At the a study of an altermagnet's splitting in HSE06 (with r2SCAN+U+rVV10's k-mesh correction) level, CoIBr (space group Cc, monoclinic) shows an average altermagnetic splitting ⟨ΔE⟩ from HSE06 of 0.069 eV.
At the DFT (PBE) level, cubic perovskite lead titanate shows a crystallographic density D_x of 8.06 g/cm^3, a decomposition energy (negative if stable) of 44 meV/atom and a cohesive energy of the solid of 5.79 eV/atom. When PbTiO3 (macedonite, tetragonal perovskite, P4mm) is measured, the density is 7.82 g/cm³.
According to r2SCANh, ZrO2 (space group P42/nmc) has a volume of 11.2 Å^3/atom. Experiment gives ZrO2 (P42/nmc) a volume of 11.16 Å³/atom (diffraction).
According to DFT (r2SCAN), BeMnSi (space group P2_1/m, monoclinic) has a crystallographic density D_x of 4.77 g/cm^3, a decomposition energy (negative if stable) of 231 meV/atom and a cohesive energy of the solid of 3.94 eV/atom.
At the DFT (r2SCAN) level, AlInMn2Zr2 (space group Cmcm, orthorhombic) shows a largest local moment of 3.55 Bohr magnetons, a magnetisation μ_0M of 0.00 T, an absolute spin polarisation at the Fermi level of 0.0 % and a lowest energy among non-FM spin configurations, referenced to FM of -33 meV per magnetic atom.
At the DFT (PBE) level, HgAgF8 (space group Imm2, orthorhombic) shows a largest local moment of 0.22 Bohr magnetons, a magnetisation μ_0M of 0.06 T, an absolute spin polarisation at the Fermi level of 99 % and a lowest energy among non-FM spin configurations, referenced to FM of 3 meV per magnetic atom.
At the DFT (r2SCAN) level, SnTl4Te3 (space group I4/mcm, tetragonal) shows a crystallographic density D_x of 8.35 g/cm^3, a decomposition energy (negative if stable) of 2 meV/atom and a cohesive energy of the solid of 2.64 eV/atom. In experiments on SnTl4Te3 (I4/mcm), the density is 8.6 g/cm³ (tetragonal, directly measured).
According to DFT (r2SCAN), CsGeICl2 (space group Cm, monoclinic) has a calculated minimum direct band gap of 1.54 eV.
At the DFT (r2SCAN) level, Mn2Ta3SiC (space group Fd-3m, cubic) shows a heat of formation of -0.52 eV/atom.
At the DFT (r2SCAN) level, SmLiO2 (space group C2/m, monoclinic) shows a heat of formation of -3.07 eV/atom.
At the DFT (r2SCAN) level, Al2K3F9 (space group P4/mmm, tetragonal) shows a volume of 14.2 Å^3/atom.
At the r2SCAN+rVV10 level, LuOCl (lutetium oxychloride) (space group P4/nmm, tetragonal) shows a volume of 15.9 Å^3/atom.